Calculated properties

NaNO3 (C2221) | r2SCAN | theoretical smallest direct band-gap energy Eg,dir: 4.09 eV
ordered Rb0.5Na0.5InTe2 (P4/mcc) | r2SCAN+rVV10 | theoretical smallest direct band-gap energy Eg,dir: 1.29 eV
AlRuO4 (P21/c) | HSE06 | theoretical smallest direct band-gap energy Eg,dir: 1.84 eV
Be5BCN3 (P-6m2) | HSE06 | theoretical smallest direct band-gap energy Eg,dir: 4.17 eV | density ρ: 2.71 g/cm3 | formation energy with respect to competing phases: 57 meV per atom
Sr2CoTeO6 (P21/c) | HSE06 | theoretical smallest direct band-gap energy Eg,dir: 3.16 eV
CsPbF3 (R3c) | PBE | theoretical smallest direct band-gap energy Eg,dir: 3.23 eV
ZnMnFeF6 (C2/m) | PBE | theoretical smallest direct band-gap energy Eg,dir: 0.45 eV
Li2TiF6 (P-31m) | HSE06 | theoretical smallest direct band-gap energy Eg,dir: 6.98 eV
SbAsTe2Se (R3m) | HSE06 | theoretical smallest direct band-gap energy Eg,dir: 0.66 eV
BaVS3 (C2/c) | r2SCAN | theoretical smallest direct band-gap energy Eg,dir: 0.57 eV
CaAl3GeS5 (P-3m1) | HSE06 | theoretical smallest direct band-gap energy Eg,dir: 1.05 eV
rock-salt CdS (Fm-3m) | HSEsol | theoretical smallest direct band-gap energy Eg,dir: 2.91 eV | density ρ: 6.13 g/cm3 | formation energy with respect to competing phases: 103 meV per atom [expt.: CdS (P63mc): band gap 2.42 eV; CdS (wurtzite, zincblende): density 4.82 g/cm³ (300 K)]
LaSeF (P63/mmc) | HSE06 | theoretical smallest direct band-gap energy Eg,dir: 2.62 eV | density ρ: 6.21 g/cm3 | formation energy with respect to competing phases: -10 meV per atom [expt.: band gap 2.81 eV (powder, diffuse reflectance)]
ordered MnSe0.5S0.5 (I-42d) | r2SCAN+rVV10 | theoretical smallest direct band-gap energy Eg,dir: 2.10 eV
NaBaPtH3 (P63/mmc) | HSE06 | theoretical smallest direct band-gap energy Eg,dir: 2.51 eV | density ρ: 6.09 g/cm3 | formation energy with respect to competing phases: 26 meV per atom
KLi2TlCl4 (I422) | r2SCAN+rVV10 | theoretical smallest direct band-gap energy Eg,dir: 4.39 eV